trigonal AlIn2Sb3 (P3m1), uniaxial strain ε = -2% along [11-20] | LDA | calculated smallest direct gap 0.161 eV
rhombohedral C2MoTa (R-3m) | PBE | volume 10.8 Å³/atom
orthorhombic HfNb2Si4Ti (Pmmm), under 10 GPa | PET-MAD-S 1.6 (machine-learned potential) | volume 14.8 Å³/atom
tetragonal Co3Fe2Ni3 (P-4m2), under biaxial strain of -3% in the (001) plane, other dimensions fixed | PBE | density of states within about 0.2 eV of the Fermi level 0.784 states/eV per atom | spin polarisation near the Fermi level -51.24 % | largest spin moment on one atom 2.685 μB | energy relative to the unstrained cell 30.70 meV/atom | mean in-plane stress, positive in tension -15.58 GPa
TiN (I4/mmm) | PBE+D3(BJ) | volume 11.1 Å³/atom; vs experiment: TiN (Fm-3m): volume = 9.49 Å³/atom (diffraction)
tetragonal As6Ga7Sb (I-4m2), under biaxial strain of +1.6% in the (001) plane | PBEsol | strain normal to the (001) plane -1.476 %
rock-salt TaC (Fm-3m) | MS2 | elastic constant C44 182.7 GPa | Poisson's ratio (Hill average) 0.228 | longitudinal speed of sound in a polycrystal 6.711 km/s | transverse speed of sound in a polycrystal 3.982 km/s | elastic Debye temperature 590.7 K; vs experiment: C44 = 190 GPa (B1, single crystal, neutron data), Poisson's ratio = 0.24 (face centered cubic), Debye temperature = 573 K (from elastic constants, per gram-atom of alloy)
B20 NiSi (P213) | revPBE | density of states within about 0.2 eV of the Fermi level 0.334 states/eV per atom